compound & symmetry & case & functional & remark & result & experiment \\
\hline
Al6Ga2P7N & Cm, #8 & +4.5% shear, axes [001] and [010] & GFN1-xTB (tight binding) & - & strain energy 4.007 meV per atom; shear stress 1.390 GPa & - \\
Hf3TaNb2C6 & P-3m1, #164 & +1.2% biaxial strain parallel to (11-20) & DFT-PBE & - & (11-20) out-of-plane strain -0.598 % & - \\
BiSbTe3 & - & sheet & DFT-PBEsol & - & a-axis lattice constant 4.283 angstrom; unit-cell parameter b 7.432 angstrom; average nearest-neighbour interatomic distance 3.018 angstrom; vertical distance between the top and bottom atoms 7.458 angstrom & - \\
Tl2Ga2SSe3 & P3m1, #156 & - & PBE+D3(BJ) & - & softest optical mode frequency at q = 0 (negative if unstable) 16.12 cm^-1 & - \\
Hg2Cd2O3S & P4/mmm, #123 & - & DFT-PBE & without LO-TO splitting & highest phonon wavenumber at q = 0 (without LO–TO splitting) 476 cm^-1 & - \\
zirconium monoarsenide & Fm-3m, #225 & - & SevenNet-l3i5 (machine-learned potential) & - & bulk modulus K 123 GPa & - \\
Zn5S4Se & I-4m2, #119 & -1.2% biaxial strain parallel to (001) & optB88-vdW & - & electron effective mass 0.15 m₀ & - \\
Ni3Pd3In2 & R3m & at 3 GPa & TPSS & - & calculated energy band gap 0.0 eV & - \\
SiSn & P63mc, #186 & under 2 GPa pressure & DFT-PBEsol & - & calculated energy band gap 0.2 eV & - \\
NiCo2Se4 & Fd-3m, #227 & - & DFT-PBEsol & - & E_f -0.4 eV/atom & - \\
Nb2RuIrO8 & Cmmm, #65 & uniaxial [010] strain of -1.5% & SevenNet-0 (machine-learned potential) & - & atomic volume 12 Å³ per atom & - \\
hcp Ni & P63/mmc & - & DFT (LDA) & - & atomic volume 10 Å³ per atom & Ni (Fm-3m): volume = 10.94 Å³/atom (diffraction) \\
ScB3N4 & Imm2, #44 & - & r2SCAN+D3(BJ) & - & density of states within about 0.2 eV of the Fermi energy 0.133 states/eV per atom & - \\
L12 Mg3Sn & - & - & PW91 & - & density of states within about 0.2 eV of the Fermi energy 0.408 states/eV per atom; avg. Fermi velocity vF 9.547 10⁵ m/s & - \\
CuRu & Pm-3m, #221 & - & PET-OMat-S (machine-learned potential) & - & G_Hill 67.61 GPa; Young's modulus E in the Hill approximation 183.2 GPa; elastic constant C11 229.0 GPa; elastic constant C12 200.4 GPa; elastic constant C44 163.2 GPa; Poisson's ratio (Hill) 0.355 & - \\
GeSiN2O & P21, #4 & +1.5% (100) biaxial strain, out-of-plane dimension fixed & HSE06@PBE & - & calculated energy band gap 4.9 eV & - \\